Calculated properties

Crystal, Space group, System, Functional, Result, measured
In3Ga2P5, I-4m2, -, DFT-LDA, volume 22.7 A^3/atom, -
tetragonal Zr2Ag, No. 139, -, PET-MAD-S 1.6 (machine-learned potential), volume 21.4 A^3/atom, volume 21.08 Å³/atom (diffraction)
rhombohedral ordered PbS0.5Se0.5, No. 166, "neutral vacant Pb site (VPb), 28-atom simulation cell, with respect to the elemental phases", PET-MAD-S 1.6 (machine-learned potential), ΔEf 1.75 eV, -
rhombohedral GaAlO3, No. 155, "neutral vacant O site (VO) (site 2 of 2), 40-atom simulation cell, with respect to the elemental phases", DFT (PBE), ΔEf 4.71 eV, -